DFT results

According to DFT (LDA), tetragonal Ti2Sn [I4/mmm] has a density of states within about 0.2 eV of the Fermi level of 1.003 states/eV per atom and a mean Fermi velocity of 1.964 10⁵ m/s. According to r2SCAN+SOC, cubic LiMoOsIn [F-43m] has a density of states within about 0.2 eV of the Fermi level of 0.102 states/eV per atom. According to vdW-DF-cx, trigonal Ti2SSe2Te [P3m1] has a density of states within about 0.2 eV of the Fermi level of 0.352 states/eV per atom. At the BLYP level, VPd2Zn [P4/mmm] (on the lattice of VPd2Au) shows a density of states within about 0.2 eV of the Fermi level of 0.747 states/eV per atom and a mean Fermi velocity of 3.614 10⁵ m/s. At the DFT-HSE06 level, trigonal MnTeF [P3m1] (lattice fixed to that of MnSeF) shows a density of states within about 0.2 eV of the Fermi level of 0.166 states/eV per atom, a spin polarisation near the Fermi level of 7.31 % and a largest spin moment on one atom of 4.255 μB. According to r2SCAN+SOC, Mo2AlC MAX phase [P63/mmc] has a density of states within about 0.2 eV of the Fermi level of 0.461 states/eV per atom. According to DFT-PBEsol, tetragonal Ti2Pt3Ga [P4/mmm] (remark: doubtful) has a density of states within about 0.2 eV of the Fermi level of 0.972 states/eV per atom. According to r2SCAN+SOC, tetragonal Ti3Pt4 [I4/mmm] (+1.6% strain applied along the [100] axis) has a density of states within about 0.2 eV of the Fermi level of 0.712 states/eV per atom. According to optB88-vdW, LuZrTi2P2 [I4mm] has a density of states within about 0.2 eV of the Fermi level of 0.742 states/eV per atom. According to SCAN+rVV10, rhombohedral Mg2InN [R-3m] has a density of states within about 0.2 eV of the Fermi level of 0.234 states/eV per atom and a mean Fermi velocity of 6.595 10⁵ m/s. At the MS0 level, tetragonal WRu4Al3 [P4/mmm] shows a density of states within about 0.2 eV of the Fermi level of 0.286 states/eV per atom. At the DFT-PBEsol level, monoclinic strontium tetrasulfide [C2/c] shows a density of states within about 0.2 eV of the Fermi level of 0.497 states/eV per atom, a shear modulus (Hill average) of 8.70 GPa, a Young's modulus (Hill average) of 23.93 GPa, a Poisson's ratio (Hill average) of 0.376, a longitudinal speed of sound in a polycrystal of 3.611 km/s and a transverse speed of sound in a polycrystal of 1.611 km/s. At the WC level, cubic TaNi4Cu [F-43m] shows a density of states within about 0.2 eV of the Fermi level of 0.676 states/eV per atom. According to DFT (LDA), γ′-trinickel aluminide (+2% strain applied along the [001] axis) has a density of states within about 0.2 eV of the Fermi level of 1.083 states/eV per atom, a mean Fermi velocity of 2.187 10⁵ m/s, a spin polarisation near the Fermi level of -15.06 %, a largest spin moment on one atom of 0.115 μB, an energy relative to the unstrained cell of 1.964 meV/atom and a uniaxial stress, positive in tension of 3.018 GPa. In the lab, unstrained Ni3Al (cubic Cu3Au type (L1_2), Pm-3m) shows an ordered moment of 0.075 μB (for Ni, magnetisation). At the DFT-r2SCAN level, trigonal diindium selenide [P-3m1] (under biaxial strain of -1.5% in the (11-20) plane, other dimensions fixed) shows a density of states within about 0.2 eV of the Fermi level of 0.293 states/eV per atom, a mean Fermi velocity of 8.653 10⁵ m/s, an energy relative to the unstrained cell of 3.053 meV/atom and a mean in-plane stress, positive in tension of -1.260 GPa. At the DFT-r2SCAN level, VSn [P6/mmm] shows a density of states within about 0.2 eV of the Fermi level of 0.772 states/eV per atom, a Drude plasma energy (mean over directions) of 2.872 eV, a Drude plasma energy (in the basal plane) of 3.308 eV, a Drude plasma energy (along c) of 1.689 eV, a resistivity times mean free path, ρλ (mean over directions) of 17.29 10⁻¹⁶ Ω m² and a resistivity times mean free path, ρλ (in the basal plane) of 13.22 10⁻¹⁶ Ω m².